DFT results

r²SCAN gives a neutral C-on-S antisite defect in hexagonal V4ZnC2S (P-6m2) (32-atom supercell) an average nearest-neighbor outward relaxation at the defect site of -0.168 Å and a largest atomic shift in the host crystal of 0.168 Å. GGA-PBEsol gives MnFe7 (I4/mmm) an average volume per atom of 10.8 Å3/atom. GGA-PBEsol predicts that the (110) surface of BeZnTe2 (I-42d) (10.3 Å film) has an electron affinity χ of 3.57 eV. SevenNet-l3i5 (machine-learned potential) gives a neutral vacant O site in orthorhombic scandium oxide fluoride (ScOF) (Fddd) (48-atom host supercell, chemical potentials taken from the elemental phases) an energy of formation of 5.48 eV. PET-OMat-S (machine-learned potential) gives rhombohedral MnFe3Ni (R3m) (remark: without LO-TO splitting) a highest Γ-point phonon frequency of 276 1/cm. GGA-PBEsol gives trigonal ZrNbAlC (P-3m1) a lowest q = 0 optical phonon frequency ν_opt (minus sign if imaginary) of 75.69 1/cm. HSE gives Hf2Pt3 (I4/mmm) a density of states N(E) averaged over approximately EF ± 0.2 eV of 0.355 states/eV per atom. HSE gives the alpha-iron disilicide(001) surface (10.2 Å thick) a work function φ of 5.71 eV. In the lab, FeSi2 (Cmce) shows a work function of 4.7 eV (film, ultraviolet photoelectron spectroscopy). r²SCAN predicts that orthorhombic Ba2Pt4Cu5Au (Cmmm) has a theoretical density of 11.82 g/cm3, a nearest-neighbor distance averaged over all atoms of 2.684 Å, a unit cell dimension a of 5.423 Å, a lattice parameter b of 9.777 Å, a c lattice constant of 8.317 Å and an average distance from Au to its 8 nearest neighbors of 2.772 Å. GGA-PBEsol gives a neutral vacant Co site in tetragonal TbCoC (P42/mmc) (24-atom supercell) an average nearest-neighbor outward relaxation at the defect site of 0.006 Å and a largest atomic shift in the host crystal of 0.112 Å. r2SCAN+D3(BJ) gives trigonal K3Cl2I (P-3m1) an average volume per atom of 34.3 Å3/atom. LDA predicts that a neutral vacant Zr site (site 2 of 2) in hexagonal MgZr6Sn (P-6m2) (24-atom supercell) has a density of states N(E) averaged over approximately EF ± 0.4 eV of 1.036 states/eV per atom. N12 predicts that a neutral vacant In site (site 3 of 3) in monoclinic In3Ga4P6As (Cm) (28-atom host supercell, chemical potentials taken from the elemental phases) (remark: doubtful: it includes the strain energy of another functional's geometry) has an energy of formation of 4.38 eV. LDA predicts that the tetragonal Sr3CaZn2(110) surface (P4mm) (5.4 Å thick) has a work function φ of 1.46 eV. HSE gives the trigonal InAl2P2Sb(11-20) surface (P3m1) (6.1 Å thick) an ionization potential (IP) of 5.35 eV. LDA gives a neutral Ga-on-In antisite defect (site 1 of 4) in trigonal In2GaPAs2 (P3m1) (48-atom supercell) a calculated occupied-unoccupied gap of 0.000 eV.